Experiment gives NaInO2 (R-3m) a band gap of 3.9 eV (rhombohedral delafossite, powder, diffuse reflectance spectroscopy). Calculations on NaInO2 (sodium indium oxide) (space group R-3m) with DFT-HSE06 yield a calculated energy band gap of 3.6 eV.

With DFT-r2SCAN, we obtain for InAl2BP4 (space group P3m1) a cell length a of 3.769 angstrom and a lattice parameter c of 12.69 angstrom.

With SevenNet-0 (machine-learned potential), we obtain for Cl substituting for Br (Cl_Br) (site 3 of 3) in Cs2ZnBr4 (cesium zinc bromide) (space group Pnma) (substituted fraction x = 1/16) a substitutional energy of -0.3 eV.

Experiment gives Bi2Te3 (R-3m) a band gap of 0.15 eV (0 K). With DFT-PBE, we obtain for Bi2Te3 (space group R-3m) a calculated energy band gap of 0.3 eV.